Calculated properties

GaMg2CuS4 (I-42m, No. 121) / GW (G0W0@r2SCAN) / calculated least direct gap 3.21 eV / calculated band gap with spin-orbit coupling 3.20 eV / calculated least direct gap with spin-orbit coupling 3.20 eV
V2RuBaO8 (C2/m, No. 12) / HSE06 / calculated least direct gap 1.69 eV
Ag2CdGeS4 (I-42m) / GW (G0W0@r2SCAN) / calculated least direct gap 1.89 eV / calculated band gap with spin-orbit coupling 1.86 eV / calculated least direct gap with spin-orbit coupling 1.86 eV; vs measured: Ag2CdGeS4 (orthorhombic, Pna2_1, Pna21): band gap = 2.32 eV; Ag2CdGeS4 (Pna21): band gap = 2.32 eV (UV/vis/NIR diffuse reflectance)
CeNa3I6 (C2, No. 5) / HSE06 / calculated least direct gap 4.33 eV
RhMgAsO6 (P-31c, No. 163) / HSE06 / calculated least direct gap 1.07 eV
Ruddlesden–Popper TiLaNaO4 / GW (G0W0@r2SCAN) / calculated least direct gap 4.71 eV / calculated band gap with spin-orbit coupling 4.56 eV / calculated least direct gap with spin-orbit coupling 4.69 eV
RuKBr5 (P-1, No. 2) / r2SCAN+rVV10 / calculated least direct gap 0.33 eV
VCsSe2S (P-1, No. 2) / HSE06 / calculated least direct gap 1.60 eV
KV2O13I3 (Ima2, No. 46), on the r2SCAN structure / G0W0@PBE / calculated least direct gap 3.13 eV
CuBiO2 (C2/m, No. 12) / GW (G0W0@r2SCAN) / calculated least direct gap 2.51 eV / calculated band gap with spin-orbit coupling 1.92 eV / calculated least direct gap with spin-orbit coupling 2.32 eV
Ag2S (Cmcm, No. 63) / GW (G0W0@r2SCAN) / calculated least direct gap 2.35 eV / calculated band gap with spin-orbit coupling 2.21 eV / calculated least direct gap with spin-orbit coupling 2.35 eV; vs measured: Ag2S (P21/c): band gap = 0.92 eV, band gap = 1.1 eV
Cu3PS4 (I-42m) / GW (G0W0@r2SCAN) / calculated least direct gap 2.16 eV / calculated band gap with spin-orbit coupling 2.01 eV / calculated least direct gap with spin-orbit coupling 2.14 eV
Co(CO3)(O2) (P1) / r2SCAN+U+rVV10 / calculated least direct gap 1.80 eV
V2NaCs3Cl9 (C2/m, No. 12) / HSE06 / calculated least direct gap 0.54 eV
Li2LaNpO2Te2 (P4mm) / r²SCAN / calculated least direct gap 1.53 eV
Ag2GeS3 (Cc, No. 9) / GW (G0W0@r2SCAN) / calculated least direct gap 1.75 eV / calculated band gap with spin-orbit coupling 1.74 eV / calculated least direct gap with spin-orbit coupling 1.74 eV; vs measured: Ag2GeS3 (Cmc21): smallest direct gap = 2.13 eV (powder, UV-vis diffuse reflectance), band gap = 1.98 eV (optical absorption edge)
VCoTlS3 (P21/m, No. 11) / HSE06 / calculated least direct gap 1.12 eV / calculated band gap with spin-orbit coupling 1.07 eV
zircon-type VYO4, on the r2SCAN structure / G0W0@PBE / calculated least direct gap 4.96 eV; vs measured: band gap = 3.5 eV
thorianite (ThO2) / GW (G0W0@r2SCAN) / calculated least direct gap 6.62 eV / calculated band gap with spin-orbit coupling 6.52 eV / calculated least direct gap with spin-orbit coupling 6.61 eV; vs measured: band gap = 5.4 eV (fluorite (cubic), single crystal, spectroscopic ellipsometry), band gap = 5.75 eV
Cu2CdSiSeS3 (Cm) / GW (G0W0@r2SCAN) / calculated least direct gap 2.11 eV / calculated band gap with spin-orbit coupling 2.10 eV / calculated least direct gap with spin-orbit coupling 2.10 eV
monoclinic VLaO4, on the r2SCAN structure / G0W0@HSE06 / calculated least direct gap 5.96 eV
thiospinel Rh2FeS4 / HSE06 / calculated least direct gap 1.65 eV
InCu3BaS4 (Ama2, No. 40) / GW (G0W0@r2SCAN) / calculated least direct gap 2.01 eV / calculated band gap with spin-orbit coupling 1.97 eV / calculated least direct gap with spin-orbit coupling 2.01 eV; vs measured: band gap = 2.02 eV (UV-vis diffuse reflectance)
VCa2N3 (C2/c, No. 15) / GW (G0W0@r2SCAN) / calculated least direct gap 2.78 eV
ilmenite-type CuVO3 (R-3) / GW (G0W0@r2SCAN) / calculated least direct gap 0.77 eV / quasiparticle weight at valence top 0.55 / quasiparticle weight at conduction bottom 0.62 / calculated band gap with spin-orbit coupling 0.74 eV / calculated least direct gap with spin-orbit coupling 0.77 eV
CuYSrSe2S (Cmcm, No. 63) / GW (G0W0@r2SCAN) / calculated least direct gap 2.65 eV / calculated band gap with spin-orbit coupling 2.33 eV / calculated least direct gap with spin-orbit coupling 2.64 eV
H-type La2Si2O7 / GW (G0W0@r2SCAN) / calculated least direct gap 7.76 eV / calculated band gap with spin-orbit coupling 7.70 eV / calculated least direct gap with spin-orbit coupling 7.73 eV
monoclinic TiO / r2SCAN+U / calculated least direct gap 0.45 eV
chalcopyrite CuInS2 (I-42d), on the r2SCAN structure / G0W0@r2SCAN / calculated least direct gap 1.00 eV; vs measured: band gap = 1.55 eV (chalcopyrite, direct)
Ga2Fe2S5 (P-3m1, No. 164) / r2SCAN+rVV10 / calculated least direct gap 0.81 eV
Cd2Sn2Sb3As (C2) / GW (G0W0@HSE06) / calculated least direct gap 0.16 eV
CaCoO5As (P212121, No. 19) / HSE06 / calculated least direct gap 3.13 eV